Task: estimate the hybrid DFT (HSE06) result for Bi₂Si₂O₇ [C2/m].
Answer: calculated band gap 3.47 eV

Q: What does HSE06+D3 give for YInS₃ [Cmc2₁]?
A: The calculated band gap is 2.83 eV.

Task: estimate the r²SCAN+rVV10 result for Mg₁₆Hg₁₆ZnSe₁₆S₁₆ [P1] (spin polarisation off).
Answer: calculated band gap 0.39 eV

Task: estimate the DD-r²SCANH result for C4S2F12 [P21/c].
Answer: calculated band gap 8.61 eV

Q: What does hybrid DFT (HSE06) give for Mg2TeO5 [C2/c]?
A: The calculated band gap is 4.54 eV.

Q: What does DFT (r2SCAN) give for PtSi₃P₂ [P1]?
A: The calculated band gap is 0.71 eV.

Task: estimate the hybrid DFT (HSE06) result for TlI7 [P-1].
Answer: calculated band gap 1.59 eV

Q: What does hybrid DFT (HSE06) give for Ba₃GaO₅ [I4/mcm]?
A: The calculated band gap is 0.00 eV.

Task: estimate the hybrid DFT (HSE06) result for scheelite YLF.
Answer: calculated band gap 10.29 eV
In the lab, it shows an optical gap of 10.7 eV (single crystal, reflection spectra).

Q: What does hybrid DFT (HSE06) give for NaSrSnNbO₆ [P2₁]?
A: The calculated band gap is 5.04 eV.

Q: What does G0W0 with spin-orbit coupling give for Bi₃SbTe₆ [P2₁/m]?
A: The calculated band gap is 0.61 eV.

Q: What does evGW0 give for Ti₃GeO₈ [Cmmm]?
A: The calculated band gap is 3.59 eV.

Task: estimate the hybrid DFT (HSE06) result for langasite-type CNGS.
Answer: calculated band gap 5.41 eV

Task: estimate the r²SCAN+U result for LuWO4 [Cmmm].
Answer: calculated band gap 1.98 eV

Q: What does DFT (r2SCAN) give for cesium osmiamate (CsOsO₃N) [Pnma]?
A: The calculated band gap is 3.33 eV.

Task: estimate the r²SCAN+rVV10 result for BaThTe₄ [C2/m].
Answer: calculated band gap 0.00 eV

Q: What does DD-RSH-CAM with spin-orbit coupling give for Li₂BaTe₂ [I4/mmm]?
A: The calculated band gap is 2.26 eV.

Q: What does DFT (r2SCAN) give for AgZnAl [P3m1]?
A: The calculated band gap is 0.00 eV.

Task: estimate the DFT (r2SCAN) result for defect chalcopyrite mercury thiogallate.
Answer: calculated band gap 2.05 eV
As measured, HgGa2S4 (I-4) has a band gap of 2.79 eV (thiogallate, 300 K, indirect, optical).

Task: estimate the hybrid DFT (HSE06) result for tetragonal barium peroxide [I4/mmm].
Answer: calculated band gap 3.72 eV

Task: estimate the PBE0 result for Ba7Cd(O2)8 [Cm] (no spin).
Answer: calculated band gap 4.72 eV

Task: estimate the hybrid DFT (HSE06) result for Ba₂VSi₂O₈ [P4bm].
Answer: calculated band gap 4.13 eV

Q: What does GW (G0W0 from r²SCAN) give for monoclinic GeAs [C2/m] (start: r²SCAN)?
A: The calculated band gap is 1.15 eV.
Experimentally, GeAs (C2/m) has a band gap of 0.8 eV (monoclinic layered, single crystal, 77 K, scanning tunnelling spectroscopy).

Task: estimate the DFT (r2SCAN) result for sodium hydrogen cyanamide (NaCN₂H) [Pbcm].
Answer: calculated band gap 4.68 eV